{"compound": "Sr3PO4N", "space_group": "C2/m", "method": "r²SCAN+U, at the ground state's structure", "estimated depth of the Eu²⁺ 5d level below the conduction band minimum [eV]": 0.99}
{"compound": "0.5 µm of Ga4AsP3, doped to 1e15 cm⁻³", "method": "VASP (mBJ)", "breakdown voltage VB [V]": 28.3, "drift velocity of electrons at breakdown [10⁷ cm/s]": 0.599, "electric field for a hole ionisation coefficient of 10⁴ cm⁻¹ [MV/cm]": 0.495}
{"compound": "AlBaGe", "space_group": "P-6m2", "method": "r²SCAN+rVV10", "calculated band-gap energy [eV]": 0.00, "experiment": "band gap 0 eV (a metal, no gap)"}
{"compound": "AgTl3O2F4", "space_group": "P2_1/m", "system": "(10-2) face", "method": "r²SCAN+rVV10", "surface formation energy [J m⁻²]": 0.51}
{"compound": "Rh2BaGe2", "space_group": "I4/mmm", "system": "(001) face", "method": "r²SCAN", "surface formation energy [J m⁻²]": 0.78}
{"compound": "Sn2CuZr", "space_group": "P4/nmm", "system": "(001) face", "method": "learned potential, on a structure that it relaxed and DFT didn't", "H adsorption energy from a machine-learned potential (geometry optimized with that potential, not DFT) [eV]": 0.04, "CH3 adsorption energy from a machine learning potential (structure relaxed with that potential, not DFT) [eV]": 0.50, "H adsorption energy minus CH3 adsorption energy from a machine-learned potential (geometry optimised with that potential, not DFT) [eV]": -0.46}
{"compound": "H|Si3|H with 12.5×10¹² holes per cm²", "method": "VASP (PBE, rigid bands)", "Stark shift of the band gap [meV]": -14, "voltage on the gate [V]": -1.18, "capacitance-equivalent thickness (CET) [nm]": 1.76}
{"compound": "Sn4Pb5Te10", "space_group": "C2/m", "method": "r²SCAN", "ΔEf [eV atom⁻¹]": -0.37}
{"compound": "ilmenite-type TiZnO3", "space_group": "R-3", "method": "HSE06", "net magnetic moment μ [Bohr magnetons per atom]": 0.00}
{"compound": "Sn4Sc8O11F10", "space_group": "P1", "method": "r²SCAN+rVV10", "ΔEf [eV atom⁻¹]": -3.45}
{"compound": "SrLiSF", "space_group": "P4/nmm", "method": "r²SCAN", "elastic shear modulus [GPa]": 35, "elastic modulus [GPa]": 86}
{"compound": "ZrMgSc2Sb4", "space_group": "I4/mmm", "method": "r²SCAN", "net magnetic moment μ [Bohr magnetons per atom]": 0.00}
{"compound": "Cu2Pd", "space_group": "P-3m1", "method": "PBE", "average volume per atom [Å3/atom]": 13.2}
{"compound": "GaAs:Zn (N_Zn = 10^19.7 cm⁻³, T_growth = 550 °C, anion share = 0.42)", "method": "VASP (PBEsol with hybrid band edges)", "remark": "in holes, at the solubility limit", "log10 of the doping limit in cm⁻³": 19.15}
{"compound": "KZnP", "space_group": "P63/mmc", "method": "HSE06", "calculated minimum direct band gap [eV]": 1.76}
{"compound": "ThOS", "space_group": "P4/nmm", "method": "r²SCAN+D4", "average volume per atom [Å3/atom]": 17.7, "experiment": "volume 17.62 Å³/atom (100 K, diffraction)"}